First-principles data

formula	space group	system	functional	remark	theoretical band gap [eV]	measured
CdHg2Zn2Te5	R3m	(010) surface, 8.9 Å film	HSE06 hybrid DFT	-	1.86	-
Mn3Cu4Ge2	P-62m, hexagonal	-	r²SCAN+rVV10	-	0.00	-
Cs2KHSe2O8	C2/m	-	HSE06 hybrid DFT	-	6.09	-
D019 Ni3Sn(10-10) surface	-	4.5 Å slab	HSE06 hybrid DFT	-	0.00	bulk Ni3Sn (P63/mmc): band gap 0 eV (a metal, no gap)
In2Ga4Te5Se	Cm, monoclinic	isolated sheet, 1-layer	HISS	-	2.38	-
Ti2SiAsTe2	P-4m2, tetragonal	isolated sheet, 2 layers thick	HSE06+D3(BJ)	-	0.00	-
Sc3Zr(110) surface	P4/mmm, tetragonal	9.0 Å slab	HSE06 hybrid DFT	-	0.00	-
NiAs-type MgTe	P63/mmc, hexagonal	-	HSE12s	-	1.40	MgTe (zincblende, F-43m): band gap 3.4 eV (direct, low temperature)
In2PAs(100) surface	Pca21, orthorhombic	7.3 Å slab	GW (G0W0@r²SCAN)	-	2.37	-
MgPdAg4Au2	Fmmm	-	vdW-DF-C09	-	0.00	-
ZnPo(110) surface	F-43m, cubic	20.0 Å slab	HISS	-	1.27	-
MnCr2WO8	Cmmm	(100) surface, 9.5 Å film	HSE06 hybrid DFT	not the ground state	0.00	-